Relaxed structures from a DFT study of Ir on C's site in Si2CN4 (Aea2)

They can include metastable forms and reference structures, such as a clean host or a free molecule. Learned potentials proposed many of the starting structures, and made any amorphous part.

A periodic cell (C11IrN48Si24, charge -1), relaxed in r2SCAN with forces of up to 0.29 eV/Å left:
84
Lattice="10.9346 0 0 5.4673 -6.963 -7.2743 5.4673 6.963 -7.2743" pbc="T T T"
C 16.371 -0.032 -14.296
N 18.841 1.16 -11.88
C 13.708 -0.053 -11.799
C 19.091 -0.015 -11.849
N 13.492 1.134 -11.779
N 13.95 -1.233 -11.735
N 19.317 -1.194 -11.742
Si 7.648 -4.161 -9.688
Si 13.12 -4.154 -9.678
Si 10.377 -2.838 -9.677
Si 15.87 -2.848 -9.681
Si 11.446 2.804 -9.676
Si 16.907 2.822 -9.681
Si 8.718 4.126 -9.714
Si 14.188 4.127 -9.693
C 16.416 -0.019 -9.476
N 16.574 1.176 -9.455
N 10.757 -1.211 -9.41
N 16.264 -1.217 -9.442
C 10.917 -0.017 -9.432
N 11.079 1.178 -9.381
N 11.599 -3.804 -8.932
N 17.073 -3.818 -8.931
N 8.86 -3.19 -8.929
N 14.336 -3.17 -8.938
N 7.493 3.192 -8.932
N 12.96 3.179 -8.934
N 10.221 3.77 -8.931
N 15.683 3.76 -8.93
Si 5.881 -4.24 -7.255
Si 11.441 -4.168 -7.261
Si 14.176 -2.793 -7.262
Si 7.636 2.776 -7.259
Si 13.165 2.858 -7.256
Si 15.916 4.277 -7.255
Si 8.661 -2.891 -7.246
Si 10.38 4.104 -7.25
N 7.997 1.125 -7.086
N 7.374 5.872 -7.111
N 11.096 -5.804 -7.006
N 16.098 -5.744 -7.009
N 13.741 -1.168 -7.028
C 8.126 -0.073 -7.041
C 13.673 0.037 -7.035
N 13.601 1.241 -6.984
N 10.718 5.74 -6.98
Ir 5.827 6.486 -7.048
N 8.254 -1.272 -6.942
N 7.456 -3.903 -6.521
N 12.951 -3.771 -6.518
N 10.198 -3.227 -6.514
N 15.707 -3.085 -6.53
N 6.112 3.107 -6.522
N 11.631 3.166 -6.515
N 8.9 3.665 -6.476
N 14.354 3.873 -6.521
Si 13.105 -4.161 -4.851
Si 7.632 -4.219 -4.838
Si 4.924 -2.84 -4.844
Si 10.356 -2.849 -4.843
Si 5.978 2.792 -4.842
Si 11.48 2.792 -4.841
Si 8.736 4.095 -4.819
Si 14.203 4.159 -4.832
N 10.676 -1.209 -4.611
C 5.459 -0.029 -4.555
C 10.921 -0.03 -4.631
N 11.165 1.149 -4.606
N 5.3 -1.224 -4.51
N 5.623 1.165 -4.532
N 6.128 -3.825 -4.083
N 11.601 -3.773 -4.087
N 3.421 -3.255 -4.1
N 8.848 -3.223 -4.096
N 7.49 3.16 -4.08
N 12.982 3.177 -4.093
N 10.246 3.717 -4.074
N 4.768 3.759 -4.077
N 2.947 -1.184 -2.419
C 2.767 0 -2.313
N 8.347 -1.206 -2.17
C 8.189 -0.011 -2.187
N 2.614 1.189 -2.184
N 8.014 1.181 -2.157

A periodic cell (C23IrN96Si48, charge -1), relaxed in r2SCAN with forces of up to 0.21 eV/Å left:
168
Lattice="0 -13.9259 0 0 0 -14.5487 10.9346 -6.963 -7.2743" pbc="T T T"
N 10.635 -19.631 -21.567
N 10.261 -16.966 -21.083
Si 7.679 -18.048 -19.404
Si 10.412 -16.714 -19.397
Si 8.748 -9.735 -19.403
C 8.206 -6.935 -19.122
N 8.002 -5.749 -19.121
N 10.782 -15.108 -19.022
N 8.389 -8.124 -19.042
N 7.522 -10.723 -18.663
N 6.166 -17.687 -18.648
N 8.894 -17.089 -18.649
N 10.247 -10.14 -18.647
Si 8.731 -16.738 -16.976
Si 7.666 -11.097 -16.989
Si 4.92 -9.789 -16.97
Si 10.402 -9.785 -16.976
Si 6 -4.142 -16.978
N 8.351 -15.116 -16.695
C 8.194 -13.921 -16.745
N 8.035 -12.727 -16.734
N 5.293 -8.159 -16.711
N 10.779 -8.164 -16.688
C 5.462 -6.966 -16.749
C 10.925 -6.969 -16.732
N 5.631 -5.772 -16.727
N 7.517 -17.714 -16.228
N 10.242 -17.104 -16.224
N 6.151 -10.75 -16.228
N 3.407 -10.146 -16.224
N 8.886 -10.147 -16.223
N 4.779 -3.186 -16.219
Si 7.678 -18.075 -14.553
Si 10.407 -16.751 -14.551
Si 5.987 -11.132 -14.555
Si 4.93 -16.781 -14.536
Si 0.424 -11.164 -14.54
Si 3.212 -9.833 -14.542
Si 8.725 -9.792 -14.548
Si 2.186 -4.163 -14.545
N 1.916 -14.983 -14.379
N 5.295 -15.151 -14.268
N 10.78 -15.126 -14.286
C 5.459 -13.958 -14.316
N 5.644 -12.766 -14.306
N 8.354 -8.165 -14.286
C 2.689 -7.009 -14.326
C 8.209 -6.969 -14.323
N 2.545 -5.812 -14.348
N 8.065 -5.773 -14.3
Ir 0.369 -0.438 -14.323
N 2.834 -8.207 -14.249
N 6.17 -17.733 -13.795
N 8.893 -17.106 -13.8
N 2.006 -10.838 -13.816
N 7.499 -10.752 -13.8
N 4.747 -10.188 -13.807
N 10.24 -10.154 -13.798
N 0.662 -3.823 -13.813
N 3.448 -3.27 -13.762
Si 8.734 -16.745 -12.124
Si 2.172 -11.163 -12.137
Si 7.663 -11.105 -12.121
Si 4.912 -9.82 -12.133
Si 10.396 -9.781 -12.123
Si 6.015 -4.176 -12.12
Si 0.526 -4.138 -12.138
Si 3.288 -2.842 -12.107
N 8.351 -15.119 -11.872
C 8.2 -13.924 -11.897
N 8.05 -12.729 -11.864
N 5.285 -8.191 -11.88
N 10.759 -8.153 -11.879
C 5.474 -7.001 -11.905
C 10.918 -6.959 -11.895
N 5.667 -5.811 -11.874
C 2.781 -13.958 -11.81
N 2.56 -12.772 -11.797
C 0.009 -6.952 -11.819
N 0.173 -5.759 -11.809
N 3.028 -15.137 -11.739
N 7.525 -17.716 -11.373
N 10.248 -17.093 -11.378
N 0.671 -10.76 -11.378
N 6.142 -10.771 -11.375
N 3.397 -10.178 -11.39
N 8.879 -10.133 -11.376
N 2.039 -3.777 -11.372
N 4.797 -3.229 -11.358
Si 7.688 -18.055 -9.69
Si 4.943 -16.758 -9.695
Si 10.414 -16.735 -9.696
Si 0.518 -11.115 -9.706
Si 6.003 -11.11 -9.692
Si 3.252 -9.803 -9.717
Si 8.743 -9.765 -9.695
Si 2.197 -4.154 -9.704
N 10.792 -15.107 -9.456
C 5.484 -13.935 -9.454
N 2.883 -8.172 -9.463
C 2.727 -6.977 -9.48
C 8.222 -6.943 -9.46
N 5.32 -15.13 -9.431
N 0.136 -12.735 -9.425
N 5.652 -12.741 -9.416
N 8.372 -8.138 -9.438
N 2.572 -5.782 -9.437
N 8.051 -5.751 -9.435
N 8.886 -17.059 -8.951
N 2.035 -10.758 -8.953
N 7.511 -10.719 -8.95
N 4.767 -10.152 -8.957
N 0.684 -3.792 -8.95
N 3.422 -3.193 -8.952
N 6.166 -17.713 -8.947
N 10.239 -10.136 -8.944
Si 8.733 -16.683 -7.272
Si 2.199 -11.119 -7.279
Si 7.705 -11.039 -7.27
Si 4.931 -9.777 -7.283
Si 10.464 -9.616 -7.269
Si 0.527 -4.149 -7.278
Si 6.018 -4.134 -7.273
Si 3.264 -2.835 -7.278
N 2.884 -15.136 -7.015
N 8.298 -15.063 -7.036
C 2.729 -13.941 -7.045
C 8.203 -13.86 -7.039
N 2.574 -12.745 -7.016
N 8.101 -12.659 -6.981
N 5.28 -8.144 -7.031
C 0 -6.969 -7.042
C 5.472 -6.953 -7.044
N 0.154 -5.774 -7.012
N 5.657 -5.763 -6.999
N 7.523 -17.672 -6.524
N 0.687 -10.756 -6.526
N 6.166 -10.718 -6.531
N 3.421 -10.156 -6.529
N 8.898 -10.03 -6.538
N 2.04 -3.797 -6.525
N 4.78 -3.184 -6.535
Si 4.938 -16.75 -4.862
Si 6.009 -11.095 -4.859
Si 0.527 -11.107 -4.846
Si 3.26 -9.802 -4.85
Si 2.194 -4.161 -4.849
N 5.299 -15.116 -4.629
C 5.475 -13.923 -4.646
N 0.139 -12.727 -4.592
N 5.652 -12.73 -4.611
N 2.886 -8.178 -4.589
C 2.709 -6.987 -4.624
N 2.526 -5.797 -4.602
N 2.04 -10.759 -4.101
N 4.778 -10.146 -4.101
N 0.685 -3.775 -4.098
N 3.443 -3.24 -4.111
N 2.987 -15.093 -2.42
Si 2.183 -11.116 -2.418
Si 0.528 -4.118 -2.41
Si 3.276 -2.821 -2.448
C 2.781 -13.914 -2.31
N 2.603 -12.729 -2.178
C 0.021 -6.949 -2.2
N 0.19 -5.757 -2.168
N 0.677 -10.75 -1.673
N 2.05 -3.751 -1.67

A periodic cell (C11IrN48Si24, charge -1), relaxed in r2SCAN with forces of up to 0.58 eV/Å left:
84
Lattice="10.9346 0 0 5.4673 -6.963 -7.2743 5.4673 6.963 -7.2743" pbc="T T T"
C 16.406 0.004 -14.322
Ir 10.835 -0.328 -13.982
N 10.056 -1.424 -12.913
N 13.551 1.237 -11.964
C 13.701 0.042 -11.926
N 13.869 -1.147 -11.818
N 18.913 1.18 -11.777
C 18.929 -0.026 -11.706
N 18.921 -1.232 -11.568
Si 7.724 -4.066 -9.779
Si 13.17 -4.148 -9.724
Si 10.447 -2.867 -9.715
Si 15.885 -2.737 -9.735
Si 11.456 2.792 -9.727
Si 16.922 2.915 -9.689
Si 14.169 4.149 -9.692
Si 8.752 4.199 -9.733
N 10.888 -1.234 -9.55
C 10.955 -0.03 -9.546
C 16.342 0.097 -9.454
N 11.02 1.175 -9.488
N 16.112 -1.086 -9.43
N 16.552 1.285 -9.412
N 17.167 -3.618 -9.014
N 14.39 -3.19 -8.972
N 8.932 -3.13 -8.953
N 12.982 3.103 -8.982
N 7.51 3.276 -8.967
N 10.255 3.789 -8.977
N 15.704 3.889 -8.953
N 11.666 -3.81 -8.938
N 5.919 -5.782 -7.412
Si 6.077 -4.09 -7.369
Si 11.475 -4.153 -7.265
Si 14.215 -2.881 -7.288
Si 8.781 -2.743 -7.294
Si 13.11 2.757 -7.293
Si 7.657 2.906 -7.295
Si 10.415 4.148 -7.299
Si 15.829 4.269 -7.243
C 8.267 0.089 -7.088
N 8.072 1.278 -7.081
N 10.851 5.766 -7.06
N 11.023 -5.756 -6.976
N 13.824 -1.266 -6.983
N 8.476 -1.098 -7.043
C 13.623 -0.078 -7.047
N 13.41 1.107 -7.05
N 15.731 -3.247 -6.557
N 11.591 3.139 -6.557
N 14.307 3.719 -6.571
N 13.004 -3.852 -6.525
N 7.538 -3.661 -6.537
N 10.288 -3.128 -6.53
N 6.142 3.227 -6.548
N 8.886 3.861 -6.546
Si 7.689 -4.099 -4.884
Si 4.951 -2.851 -4.89
Si 6.013 2.811 -4.878
Si 11.502 2.865 -4.856
Si 8.745 4.194 -4.864
Si 14.273 4.293 -4.909
Si 13.133 -4.16 -4.835
Si 10.41 -2.767 -4.849
N 5.325 -1.222 -4.668
C 5.55 -0.037 -4.701
N 5.794 1.141 -4.689
N 10.757 -1.139 -4.578
C 10.915 0.058 -4.588
N 11.061 1.252 -4.541
N 13.034 3.187 -4.177
N 6.166 -3.801 -4.124
N 11.626 -3.732 -4.101
N 3.437 -3.186 -4.125
N 8.896 -3.147 -4.102
N 7.529 3.212 -4.119
N 10.273 3.859 -4.133
N 4.746 3.612 -4.047
C 2.793 0.074 -2.251
N 8.191 -1.221 -2.168
N 2.968 -1.123 -2.239
C 8.152 -0.016 -2.219
N 8.084 1.187 -2.228
N 2.636 1.266 -2.215

A periodic cell (C11IrN48Si24, charge -1), relaxed in r2SCAN with forces of up to 0.47 eV/Å left:
84
Lattice="10.9346 0 0 5.4673 -6.963 -7.2743 5.4673 6.963 -7.2743" pbc="T T T"
C 16.373 0.047 -14.336
Ir 10.24 0.025 -13.44
C 19.556 0.185 -12.26
N 19.639 -1.126 -12.24
C 13.685 0.082 -11.88
N 13.527 1.277 -11.869
N 13.859 -1.11 -11.82
N 18.752 1.059 -11.775
Si 7.689 -4.08 -9.702
Si 13.18 -4.107 -9.692
Si 10.439 -2.81 -9.734
Si 15.885 -2.768 -9.696
Si 16.938 2.841 -9.707
Si 11.445 2.866 -9.726
Si 8.708 4.166 -9.716
Si 14.206 4.175 -9.675
C 10.926 0.034 -9.567
N 10.791 -1.165 -9.543
C 16.416 0.039 -9.462
N 11.063 1.232 -9.523
N 16.27 -1.155 -9.438
N 16.543 1.232 -9.398
N 12.959 3.203 -8.962
N 10.228 3.825 -8.951
N 11.664 -3.742 -8.944
N 17.116 -3.712 -8.932
N 8.934 -3.149 -8.944
N 14.383 -3.132 -8.935
N 7.507 3.207 -8.941
N 15.708 3.766 -8.94
Si 11.499 -4.119 -7.27
Si 8.795 -2.765 -7.276
Si 14.173 -2.787 -7.258
Si 7.721 2.817 -7.281
Si 13.083 2.795 -7.295
Si 10.388 4.196 -7.278
Si 5.998 -3.933 -7.236
Si 15.891 3.958 -7.233
N 11.004 -5.716 -7.057
C 13.443 -0.05 -7.09
C 8.377 0.058 -7.091
N 13.303 1.141 -7.11
N 8.364 1.262 -7.107
N 13.533 -1.249 -7.016
N 8.411 -1.144 -7.016
N 10.782 5.812 -7.023
N 5.481 5.483 -6.827
N 5.407 -5.418 -6.714
N 13.033 -3.862 -6.525
N 7.545 -3.677 -6.522
N 10.304 -3.113 -6.518
N 15.739 -2.877 -6.535
N 6.178 2.925 -6.529
N 11.597 3.222 -6.524
N 14.37 3.585 -6.522
N 8.864 3.876 -6.524
Si 7.679 -4.059 -4.85
Si 14.252 4.182 -4.907
Si 13.139 -4.255 -4.833
Si 10.433 -2.762 -4.833
Si 4.895 -2.747 -4.821
Si 6.056 2.772 -4.82
Si 11.484 2.9 -4.838
Si 8.735 4.227 -4.846
N 10.767 -1.12 -4.576
C 10.975 0.068 -4.588
N 11.185 1.256 -4.543
N 5.118 -1.136 -4.379
C 5.483 0.01 -4.428
N 5.848 1.155 -4.387
N 6.167 -3.68 -4.111
N 11.633 -3.748 -4.098
N 3.416 -3.234 -4.099
N 8.905 -3.107 -4.09
N 7.547 3.241 -4.089
N 12.981 3.319 -4.085
N 4.797 3.705 -4.106
N 10.247 3.841 -4.097
C 2.705 0.036 -2.252
N 2.842 -1.163 -2.23
C 8.244 0.036 -2.172
N 2.574 1.237 -2.239
N 8.122 1.236 -2.174
N 8.357 -1.164 -2.125

A periodic cell (C11IrN48Si24, charge +1), relaxed in r2SCAN with forces of up to 0.15 eV/Å left:
84
Lattice="10.9346 0 0 5.4673 -6.963 -7.2743 5.4673 6.963 -7.2743" pbc="T T T"
C 16.431 -0.006 -14.314
Ir 21.005 0.101 -13.457
N 19.355 -1.216 -12.115
C 19.15 -0.029 -11.958
C 13.674 0.019 -11.897
N 13.5 1.211 -11.891
N 19.174 1.187 -11.918
N 13.848 -1.172 -11.842
Si 7.68 -4.143 -9.684
Si 13.158 -4.146 -9.709
Si 10.426 -2.816 -9.711
Si 15.869 -2.821 -9.721
Si 11.452 2.838 -9.732
Si 16.964 2.786 -9.711
Si 14.208 4.149 -9.71
Si 8.729 4.161 -9.698
N 10.773 -1.181 -9.494
N 16.264 -1.208 -9.462
C 10.925 0.015 -9.518
C 16.427 -0.017 -9.471
N 11.061 1.213 -9.493
N 16.606 1.173 -9.423
N 11.642 -3.784 -8.956
N 8.909 -3.17 -8.958
N 14.372 -3.179 -8.954
N 7.533 3.159 -8.962
N 12.971 3.187 -8.979
N 15.726 3.741 -8.967
N 10.247 3.805 -8.961
N 17.102 -3.753 -8.944
Si 11.502 -4.161 -7.283
Si 6.005 -3.918 -7.258
Si 8.787 -2.806 -7.281
Si 14.183 -2.781 -7.294
Si 7.715 2.793 -7.289
Si 13.078 2.771 -7.319
Si 15.859 3.932 -7.284
Si 10.399 4.156 -7.283
C 13.509 -0.042 -7.098
N 13.4 1.151 -7.088
N 11.135 -5.777 -6.994
N 8.407 -1.196 -6.987
N 13.584 -1.241 -7.046
C 8.289 0.001 -7.041
N 8.18 1.2 -7.034
N 10.805 5.765 -7.008
N 5.306 -5.427 -6.794
N 5.177 5.565 -6.773
N 13.039 -3.838 -6.54
N 7.537 -3.745 -6.535
N 10.289 -3.188 -6.531
N 15.738 -2.918 -6.533
N 6.181 3.06 -6.533
N 11.602 3.169 -6.533
N 14.355 3.613 -6.527
N 8.876 3.822 -6.54
Si 7.674 -4.125 -4.858
Si 13.16 -4.121 -4.865
Si 10.432 -2.835 -4.854
Si 11.452 2.797 -4.859
Si 14.213 4.028 -4.877
Si 8.741 4.17 -4.862
Si 4.935 -2.733 -4.819
Si 6.034 2.806 -4.833
N 10.861 -1.23 -4.56
C 10.986 -0.03 -4.6
N 11.121 1.169 -4.577
C 5.463 0.03 -4.477
N 5.643 1.216 -4.491
N 5.277 -1.155 -4.379
N 11.639 -3.853 -4.12
N 6.153 -3.748 -4.13
N 3.42 -3.164 -4.107
N 8.909 -3.173 -4.11
N 7.533 3.202 -4.105
N 12.964 3.19 -4.088
N 4.79 3.78 -4.117
N 10.249 3.776 -4.113
C 2.705 0.001 -2.174
C 8.242 0.001 -2.195
N 8.076 1.194 -2.191
N 2.837 -1.197 -2.14
N 8.412 -1.192 -2.133
N 2.566 1.198 -2.147

A periodic cell (C11IrN48Si24, charge +1), relaxed in r2SCAN with forces of up to 0.12 eV/Å left:
84
Lattice="10.9346 0 0 5.4673 -6.963 -7.2743 5.4673 6.963 -7.2743" pbc="T T T"
C 16.459 -0.057 -14.258
C 13.576 -0.109 -11.952
N 13.394 1.083 -11.976
N 13.736 -1.304 -11.882
N 19.381 -1.185 -11.839
C 19.204 0.009 -11.834
N 19.031 1.201 -11.766
Si 14.177 3.997 -9.774
Si 13.226 -4.217 -9.653
Si 7.69 -4.114 -9.676
Si 10.493 -2.885 -9.681
Si 15.865 -2.764 -9.737
Si 11.442 2.757 -9.718
Si 16.975 2.82 -9.723
Si 8.756 4.188 -9.685
N 16.055 -1.113 -9.543
C 11.011 -0.08 -9.452
C 16.37 0.045 -9.502
N 11.089 1.125 -9.463
N 10.943 -1.284 -9.379
N 16.668 1.205 -9.401
N 8.965 -3.207 -8.952
N 12.962 3.128 -8.953
N 15.674 3.708 -8.983
N 11.681 -3.938 -8.945
N 17.146 -3.588 -8.939
N 14.399 -3.197 -8.926
N 7.517 3.236 -8.949
N 10.254 3.74 -8.946
N 16.071 5.774 -7.437
Si 6.01 -3.806 -7.262
Si 8.817 -2.819 -7.287
Si 14.178 -2.737 -7.268
Si 7.68 2.81 -7.295
Si 13.148 2.8 -7.266
Si 10.426 4.092 -7.27
Si 15.848 4.051 -7.31
Si 11.537 -4.218 -7.241
N 13.533 -1.193 -7.113
C 8.217 -0.012 -7.076
C 13.588 0.011 -7.076
N 7.963 1.165 -7.068
N 8.456 -1.194 -7.026
N 13.626 1.212 -6.985
N 10.805 5.717 -7.012
N 11.186 -5.831 -6.898
N 5.153 -5.261 -6.847
N 13.066 -3.828 -6.518
N 7.547 -3.744 -6.538
N 10.315 -3.215 -6.538
N 15.752 -2.802 -6.515
N 11.641 3.126 -6.516
N 6.186 3.231 -6.513
N 8.919 3.713 -6.522
N 14.362 3.786 -6.514
Si 7.646 -4.23 -4.891
Si 10.424 -2.863 -4.862
Si 8.746 4.06 -4.852
Si 13.196 -4.148 -4.832
Si 4.96 -2.729 -4.785
Si 6.032 2.798 -4.846
Si 11.507 2.775 -4.837
Si 14.242 4.144 -4.823
N 5.576 1.189 -4.696
N 10.666 -1.218 -4.552
C 10.925 -0.04 -4.59
N 11.163 1.143 -4.56
C 5.48 0.005 -4.522
N 5.39 -1.176 -4.281
N 6.147 -3.816 -4.123
N 11.666 -3.785 -4.111
N 8.916 -3.335 -4.142
N 3.437 -3.128 -4.091
N 7.576 3.024 -4.073
N 13.02 3.168 -4.089
N 10.27 3.747 -4.109
N 4.838 3.773 -4.089
N 8.236 -1.277 -2.443
C 8.238 -0.101 -2.266
N 2.966 -1.145 -2.114
C 2.704 0.032 -2.125
N 2.429 1.207 -2.069
N 8.37 1.099 -1.914
Ir 9.973 0.375 -0.46

A periodic cell (C23IrN96Si48, charge -3, atomic moments summing to 1.6 μB), relaxed in r2SCAN:
168
Lattice="0 -13.9259 0 0 0 -14.5487 10.9346 -6.963 -7.2743" pbc="T T T"
N 10.83 -7.982 -21.536
N 10.316 -16.788 -21.227
Ir 10.529 -20.136 -20.973
N 9.67 -18.837 -19.878
Si 7.958 -18.324 -19.494
Si 10.293 -17.023 -19.465
Si 8.764 -9.814 -19.394
C 10.905 -14.055 -19.17
N 10.674 -15.228 -19.103
C 7.943 -7.116 -19.052
N 7.433 -6.02 -19.059
N 8.404 -8.23 -18.959
N 7.528 -10.799 -18.651
N 8.779 -17.02 -18.594
N 10.253 -10.237 -18.637
Si 8.719 -16.725 -16.956
Si 7.678 -11.116 -16.971
Si 4.939 -9.771 -16.967
Si 10.413 -9.79 -16.996
Si 6.028 -4.146 -17.027
N 10.794 -8.159 -16.754
N 5.324 -8.146 -16.728
C 5.464 -6.944 -16.706
C 8.212 -13.924 -16.623
N 8.044 -12.727 -16.642
N 5.599 -5.752 -16.606
N 8.377 -15.112 -16.512
N 7.513 -17.715 -16.201
N 10.248 -17.114 -16.202
N 6.161 -10.742 -16.22
N 3.421 -10.136 -16.223
N 8.896 -10.137 -16.223
N 4.801 -3.177 -16.233
Si 4.93 -16.753 -14.561
Si 8.741 -9.782 -14.553
Si 7.661 -18.067 -14.542
Si 10.406 -16.755 -14.542
Si 0.4 -11.193 -14.518
Si 5.997 -11.102 -14.547
Si 3.229 -9.795 -14.541
Si 2.176 -4.131 -14.547
N 5.318 -15.123 -14.28
N 10.787 -15.127 -14.251
C 5.476 -13.929 -14.314
N 5.644 -12.734 -14.285
N 8.377 -8.155 -14.277
N 2.929 -8.147 -14.295
C 2.743 -6.955 -14.322
C 8.208 -6.96 -14.297
N 2.581 -5.76 -14.298
N 8.042 -5.768 -14.248
N 6.148 -17.707 -13.792
N 8.891 -17.109 -13.789
N 2.02 -10.761 -13.812
N 7.517 -10.739 -13.796
N 4.773 -10.149 -13.801
N 10.251 -10.146 -13.793
N 0.674 -3.781 -13.807
N 3.419 -3.176 -13.805
Si 0.518 -4.257 -12.153
Si 8.737 -16.748 -12.117
Si 2.192 -11.114 -12.139
Si 7.679 -11.092 -12.117
Si 4.937 -9.783 -12.128
Si 10.414 -9.784 -12.115
Si 5.983 -4.129 -12.12
Si 3.231 -2.816 -12.132
N 8.369 -15.112 -11.871
C 2.75 -13.92 -11.88
C 8.213 -13.918 -11.895
N 8.054 -12.723 -11.866
N 5.328 -8.153 -11.88
N 10.788 -8.154 -11.882
C 5.471 -6.956 -11.895
N 0.209 -5.88 -11.898
N 5.616 -5.76 -11.853
N 2.875 -15.121 -11.839
N 2.672 -12.718 -11.83
N 7.501 -17.697 -11.385
N 10.254 -17.102 -11.381
N 6.169 -10.732 -11.368
N 3.441 -10.146 -11.375
N 8.901 -10.136 -11.37
N 2.04 -3.82 -11.385
N 4.761 -3.164 -11.382
N 0.767 -10.666 -11.313
Si 7.668 -18.036 -9.7
Si 10.424 -16.75 -9.689
Si 4.918 -16.726 -9.709
Si 0.552 -11.089 -9.693
Si 6.02 -11.078 -9.685
Si 3.27 -9.783 -9.706
Si 8.76 -9.748 -9.684
Si 2.196 -4.147 -9.711
N 5.258 -15.086 -9.464
N 10.834 -15.112 -9.512
C 0.031 -13.925 -9.487
C 5.455 -13.898 -9.472
N 8.313 -8.132 -9.501
C 2.736 -6.96 -9.455
C 8.184 -6.934 -9.489
N 8.013 -5.742 -9.465
N 0.213 -12.735 -9.405
N 5.648 -12.708 -9.424
N 2.907 -8.153 -9.437
N 2.573 -5.766 -9.399
N 6.151 -17.662 -8.965
N 8.88 -17.051 -8.999
N 3.411 -3.176 -8.951
N 2.071 -10.745 -8.921
N 7.533 -10.721 -8.944
N 4.793 -10.117 -8.943
N 10.264 -10.082 -8.937
N 0.693 -3.781 -8.938
Si 8.73 -16.694 -7.305
Si 2.22 -11.102 -7.256
Si 7.715 -11.069 -7.261
Si 4.957 -9.761 -7.262
Si 0.54 -4.144 -7.27
Si 6.026 -4.115 -7.279
Si 3.278 -2.824 -7.269
N 8.124 -15.101 -7.151
Si 10.462 -9.565 -7.238
C 8.113 -13.9 -7.091
C 5.453 -6.94 -7.074
N 5.566 -5.746 -7.134
N 2.881 -15.121 -7.018
C 2.739 -13.925 -7.026
N 2.593 -12.728 -6.974
N 8.071 -12.695 -6.989
N 5.319 -8.139 -6.973
C 0.009 -6.969 -7.023
N 0.168 -5.773 -7.002
N 7.532 -17.722 -6.568
N 0.701 -10.746 -6.514
N 6.171 -10.735 -6.523
N 3.44 -10.136 -6.512
N 8.909 -10.09 -6.525
N 2.05 -3.782 -6.517
N 4.786 -3.173 -6.529
Si 6.011 -11.123 -4.852
Si 5.006 -16.794 -4.838
Si 0.545 -11.097 -4.839
Si 3.284 -9.781 -4.836
Si 2.216 -4.13 -4.836
N 5.294 -15.127 -4.608
C 0.013 -13.922 -4.621
C 5.452 -13.937 -4.635
N 0.174 -12.729 -4.593
N 5.587 -12.735 -4.605
N 2.909 -8.153 -4.575
C 2.743 -6.959 -4.609
N 2.571 -5.767 -4.59
N 6.204 -17.742 -4.127
N 2.058 -10.739 -4.093
N 4.797 -10.144 -4.094
N 0.696 -3.78 -4.091
N 3.441 -3.176 -4.105
Si 2.194 -11.115 -2.407
Si 0.52 -4.111 -2.395
Si 3.287 -2.824 -2.428
C 2.754 -13.933 -2.192
N 2.618 -12.736 -2.207
C 0.019 -6.949 -2.216
N 0.143 -5.749 -2.158
N 2.922 -15.125 -2.144
N 0.677 -10.793 -1.686
N 2.058 -3.781 -1.683

A periodic cell (C11IrN48Si24, charge -3, atomic moments summing to 1.5 μB), relaxed in r2SCAN with forces of up to 0.20 eV/Å left:
84
Lattice="10.9346 0 0 5.4673 -6.963 -7.2743 5.4673 6.963 -7.2743" pbc="T T T"
C 16.387 -0.012 -14.403
Ir 10.522 0.028 -12.624
C 19.559 0.077 -12.018
N 19.609 -1.214 -11.891
N 18.658 0.978 -11.854
N 13.959 -1.168 -11.755
C 13.833 0.036 -11.775
N 13.778 1.239 -11.716
C 10.819 0.032 -10.377
Si 10.415 -2.736 -9.817
N 10.801 -1.137 -9.802
N 11.032 1.156 -9.76
Si 11.406 2.762 -9.781
Si 14.121 4.088 -9.759
Si 7.695 -4.154 -9.674
Si 13.107 -4.145 -9.727
Si 15.899 -2.914 -9.655
Si 16.859 2.785 -9.686
Si 8.691 4.085 -9.737
N 16.343 -1.281 -9.41
C 16.43 -0.07 -9.423
N 16.518 1.135 -9.352
N 11.615 -3.726 -8.978
N 14.353 -3.228 -8.958
N 8.903 -3.125 -8.988
N 12.914 3.128 -8.964
N 7.451 3.183 -8.96
N 10.19 3.73 -8.952
N 15.644 3.782 -8.965
N 17.074 -3.954 -8.899
Si 11.444 -4.142 -7.321
Si 14.155 -2.892 -7.279
Si 8.81 -2.71 -7.324
Si 13.082 2.76 -7.304
Si 7.643 2.899 -7.281
Si 10.392 4.127 -7.297
Si 15.8 4.238 -7.268
N 10.97 -5.771 -7.16
Si 6.065 -4.198 -7.136
N 13.671 -1.281 -7.062
N 8.613 -1.04 -7.125
C 13.544 -0.081 -7.079
C 8.353 0.13 -7.091
N 10.859 5.745 -7.067
N 13.418 1.117 -7.025
N 8.112 1.307 -6.985
N 16.101 5.862 -6.931
N 7.561 -3.544 -6.566
N 15.681 -3.168 -6.559
N 6.121 3.198 -6.561
N 12.964 -3.904 -6.539
N 10.282 -3.156 -6.538
N 11.569 3.125 -6.522
N 14.295 3.698 -6.543
N 8.862 3.882 -6.525
N 6.184 -5.489 -6.03
Si 7.5 -4.284 -4.991
Si 4.853 -2.831 -4.869
Si 6.008 2.764 -4.904
Si 14.21 4.107 -4.871
Si 13.077 -4.333 -4.846
Si 10.34 -2.888 -4.835
Si 11.459 2.779 -4.838
Si 8.741 4.172 -4.827
N 4.931 -1.136 -4.651
C 5.415 -0.032 -4.706
N 5.895 1.076 -4.722
N 10.749 -1.244 -4.557
C 10.942 -0.057 -4.595
N 11.145 1.136 -4.572
N 11.568 -3.855 -4.096
N 6.174 -3.556 -4.079
N 3.365 -3.308 -4.119
N 8.817 -3.214 -4.147
N 7.5 3.201 -4.128
N 12.941 3.201 -4.074
N 4.721 3.529 -4.116
N 10.235 3.718 -4.073
N 2.876 -1.225 -2.244
N 8.245 -1.227 -2.22
C 2.778 -0.022 -2.249
C 8.122 -0.029 -2.237
N 2.708 1.184 -2.221
N 7.98 1.174 -2.207
